First-principles data

| Formula | Symmetry | Case | experiment | Method | Remark | Result |
|---|---|---|---|---|---|---|
| TbIn₂Ga | Fm3̄m, No. 225 | - | - | MACE-MPA-0 (machine-learned potential) | - | lowest optical phonon at the zone centre (negative if imaginary) 53.89 cm⁻¹ |
| In₂Ga₄AlP₇ | Imm2, No. 44 | - | - | r²SCAN | - | hole mass (harmonic mean over directions) 0.282 m_e |
| Al₃NPAs | P3m1, No. 156 | +2.4% uniaxial strain along [0001] | - | PET-OMat-S+D3(BJ) (machine-learned potential) | - | energy relative to the unstrained cell 5.461 meV/atom; uniaxial stress, positive in tension 4.165 GPa |
| Pt₄Ni₂Ge₂Si | Amm2, No. 38 | - | - | PBE | doubtful: it includes the strain energy of another functional's geometry | energy of formation -0.4 eV/atom |
| NiPt | P3m1, No. 156 | -0.8% biaxial strain in the (11-20) plane | - | PET-OMat-S (machine-learned potential) | - | volume 13 Å³/atom |
| ordered SrHf₀.₅Ti₀.₅O₃ | P4/mmm, No. 123 | - | - | PBE | - | mean electron mass 0.69 m_e |
| ZrTaGe2 | Pmm2 | at 2.5 GPa | - | PBEsol | - | volume 17 Å³/atom |
| Si₈CGe₇ | C2, No. 5 | +0.75% biaxial strain in the (001) plane | - | HSE06@PBE | - | theoretical smallest direct gap 1.003 eV |
| MnCoPtNi | Pmmm, No. 47 | -0.75% biaxial strain in the (100) plane | - | PBEsol | - | mean Fermi velocity 2.582 10⁵ m/s; largest spin moment on one atom 2.761 μB; energy relative to the unstrained cell 1.519 meV/atom; mean in-plane stress, positive in tension -2.734 GPa |
| NbMoN₂ | P6₃/mmc, No. 194 | - | - | PBE | - | energy of formation -0.7 eV/atom |
| Pd₄Al₃Si | R3, No. 146 | - | - | PET-MAD-S 1.6 (machine-learned potential) | - | volume 14 Å³/atom |
| AlSc₂N₃ | Immm, No. 71 | - | - | PBEsol | doubtful: it includes the strain energy of another functional's geometry | energy of formation -1.8 eV/atom |
| Mn2FeTe3 | R-3c | +3% biaxial strain in the (0001) plane | - | PBE | - | density of states within about 0.4 eV of the Fermi level 0.898 states/eV per atom; spin polarisation near the Fermi level -35.04 %; largest spin moment on one atom 3.718 μB |
| Cd₃SSeTe | Imm2, No. 44 | - | - | PET-OMAD-S (machine-learned potential) | - | shear modulus (Hill average) 14.87 GPa; Young's modulus (Hill average) 40.55 GPa; Poisson's ratio (Hill average) 0.363; longitudinal speed of sound in a polycrystal 3.542 km/s; transverse speed of sound in a polycrystal 1.640 km/s; elastic Debye temperature 179.4 K |
| rhombohedral KNbO₃ | R3m, No. 160 | - | KNbO3 (P4mm): volume = 12.98 Å³/atom (diffraction) | PBE | - | volume 13 Å³/atom |
| quartz (SiO₂) | P3₂21, No. 154 | at 5 GPa | SiO2 (P3221) at ambient pressure: volume = 13.03 Å³/atom (diffraction) | Vashishta (force field) | - | volume 11 Å³/atom |
| LiAgF₂ | R3̄m, No. 166 | -2% uniaxial strain along [1-100] | - | PBE | doubtful | hole mass (harmonic mean over directions) 1.117 m_e |
| ZrGeSi₂O₈ | P2/m, No. 10 | +1% biaxial strain in the (100) plane | - | PET-OMat-S (machine-learned potential) | - | energy relative to the unstrained cell 2.419 meV/atom; mean in-plane stress, positive in tension 3.936 GPa |
| In₂ScBN₄ | Cm, No. 8 | - | - | PBEsol | - | hole mass (harmonic mean over directions) 0.275 m_e |
| GeTi₂O₆ | C2, No. 5 | - | - | RPBE | - | hole mass (harmonic mean over directions) 2.671 m_e |
| La₂TiFeO₆ | Fm3̄m, No. 225 | - | - | PBEsol | - | density of states within about 0.2 eV of the Fermi level 0.254 states/eV per atom; spin polarisation near the Fermi level -98.80 %; largest spin moment on one atom 3.386 μB |
| TeO2 | P212121 | - | TeO2 (P41212): formation enthalpy = -322.7 kJ/mol | PBEsol | - | energy of formation -1.1 eV/atom |
| Ni2P2S3Se3 | R3 | - | - | SCAN | doubtful: it includes the strain energy of another functional's geometry | energy of formation -0.4 eV/atom |
| LiPtCrF6 | P-31c | - | - | r²SCAN | - | net moment 0.1 μB/atom |